First-principles data

revPBE predicts that Ta2W3CN4 in Amm2, No. 38 has a density of states within about 0.2 eV of the Fermi level of 0.327 states/eV per atom.
PBEsol predicts that Gd2AuSn4 in P-4m2 (-2.4% uniaxial strain along [100]) has a lattice constant c of 9.024 Å, a density of 9.231 g/cm³, a mean distance to the nearest neighbour of 2.942 Å, a shortest distance from Gd to its first shell of neighbours of 2.972 Å, a longest distance from Gd to its first shell of neighbours of 3.748 Å and a mean transverse strain of 0.919 %.
MACE-MPA-0 (machine-learned potential) gives NbTiO4 in P21/c, No. 14 a bulk modulus of 191 GPa.
LAK gives ZrNbSn2S4Se4 in P3m1 a calculated band gap of 0.00 eV.
vdW-DF predicts that Ga2AlN3 in Cm, No. 8 ((100) plane strained biaxially by +4.5%) has a calculated band gap of 2.09 eV. Measurements on Ga2AlN3 (alloy, P63mc) find a band gap of 4.09 eV (film, photoluminescence peak).
PET-OMat-S (machine-learned potential) predicts that GeSi3C3Sn in P3m1 (+2.4% biaxial strain in the (11-20) plane, other dimensions held) has an energy relative to the unstrained cell of 16.51 meV/atom and a mean in-plane stress, positive in tension of 7.237 GPa.
PBE+D3 predicts that InGaSSe in P-6m2 (-2% uniaxial strain along [1-100]) has a calculated smallest direct gap of 0.673 eV.
revPBE+D3(BJ) predicts that Cu2ZnSnO4 in P4mm, No. 99 has a density of states within about 0.2 eV of the Fermi level of 0.267 states/eV per atom.